Task: estimate the DFT-PBEsol result for Ni1 Pt3 (P4/mmm, tetragonal) (uniaxial strain ε = +1.6% along [001]).
Answer: magnetic moment 0.40 μB per atom

When FePd3 (Pm-3m) is measured, the saturation moment per atom is 1.1 μB (magnetic induction).
Task: estimate the r2SCAN+SOC result for L12 FePd3 (magnetic moments reversed on every other (111) plane).
Answer: magnetic moment 0.00 μB per atom